| Formula | Space group | System | Method | Remark | Result | measured |
|---|---|---|---|---|---|---|
| Sn2GeSi | R3m | - | LDA | - | mean atomic volume 27.0 Å^3/atom | - |
| SnCdTl2Te4 | #121 | uniaxially strained by -1.5% along [110] | PBE | - | mean transverse normal strain 0.363 % | - |
| Ta2O5 (tantalum pentoxide) | #65 | +2% (100) biaxial strain | PBE | without LO-TO splitting | highest phonon wavenumber at q = 0 (without LO–TO splitting) 803 cm^-1 | - |
| LaFe8Si5 | I4/mcm | - | PBE | - | mean atomic volume 12.8 Å^3/atom | - |
| Cu7TlO4 | #12 | - | PBEsol | - | compression modulus 87 GPa | - |
| ZrTiO4 (zirconium titanate) | #119 | -1.6% (001) biaxial strain | HSE06 | - | theoretical Eg 3.76 eV | unstrained ZrTiO4 (alloy, Pbcn): band gap = 3.65 eV (diffuse reflectance at room temperature) |
| AlGaNAs | #156 | -1.6% (0001) biaxial strain | PET-MAD-S 1.6 (machine-learned potential) | - | strain energy 4.827 meV/atom; average in-plane stress (tensile positive) -2.994 GPa | - |
| VTaO5 | #11 | strained +2.25% in shear between [100] and [010] | PET-OMAD-S (machine-learned potential) | - | strain energy 0.184 meV/atom; τ_shear 0.917 GPa | - |
| GaIn3Se4 | #156 | - | MACE-MPA-0+D3(BJ) (machine-learned potential) | - | frequency of the lowest Γ-point optical mode (negative values denote imaginary frequencies) 17.44 cm^-1 | - |
| Tl3TaSe4 (thallium tantalum selenide) | #217 | - | r²SCAN+rVV10 | - | mh* (harmonic average over directions) 0.759 m₀ | - |
| ZnMnSb2O7 | #5 | uniaxially strained by -0.8% along [010] | PBE | - | unit-cell parameter a 6.394 angstrom; length of lattice vector b 9.590 angstrom; length of lattice vector c 5.388 angstrom; theoretical density 4.808 g/cm3; mean nearest-neighbour distance 1.959 angstrom; minimum distance from Sb to its nearest neighbors 1.916 angstrom | - |
| SnSi5 | #44 | - | GFN1-xTB (tight binding) | - | mean atomic volume 23.3 Å^3/atom | - |
| V3B4 | #71 | +1.6% biaxial strain parallel to (001), zero out-of-plane strain | MACE-MPA-0 (machine-learned potential) | - | strain energy 11.36 meV/atom; average in-plane stress (tensile positive) 12.54 GPa | - |
| Co6FeMn | #123 | - | optB86b-vdW | - | D(E) averaged from about 0.2 eV below to about 0.2 eV above EF 1.608 states/eV per atom; spin polarization around the Fermi energy -6.06 %; largest on-site spin moment 2.484 μ_B | - |
| Ni2CoFe | #25 | - | MACE-MPA-0 (machine-learned potential) | without LO-TO splitting | highest phonon wavenumber at q = 0 (without LO–TO splitting) 257 cm^-1 | - |
| VPbH8 | #38 | - | r²SCAN | not the ground state | net spin moment 0.28 μ_B/atom | - |
| MoSnW2Se4Te4 | #8 | +2% (100) biaxial strain | LDA | - | D(E) averaged from about 0.4 eV below to about 0.4 eV above EF 0.260 states/eV per atom | - |
| ZnGeO2 | #129 | - | LDA | - | electron band mass 0.47 m₀ | - |
| Bi3SbS3Te3 | #160 | uniaxially strained by +1% along [1-100] | LDA | - | strain energy 0.534 meV/atom; tension-positive uniaxial stress 0.610 GPa | - |
| Ge6SiC5 | #8 | under 12 GPa | r²SCAN | - | D(E) averaged from about 0.4 eV below to about 0.4 eV above EF 0.161 states/eV per atom | - |
| ZrCoSb | F-43m | on the lattice of ZrCoBi | TASK | - | largest on-site spin moment 0.000 μ_B | - |
| zinc-blende CdS | F-43m | - | r²SCAN | - | theoretical Eg 1.53 eV | band gap = 2.42 eV (sphalerite, 298 K) |
| graphite (C) | P63/mmc | +2% biaxial strain in the (0001) plane | GFN1-xTB (tight binding) | doubtful: differences from other cells or methods may come from unequal k-meshes, smearings or other settings | frequency of the lowest Γ-point optical mode (negative values denote imaginary frequencies) -28.08 cm^-1 | - |
| MnSnN2 | P3m1 | - | LDA | - | net spin moment 0.56 μ_B/atom | - |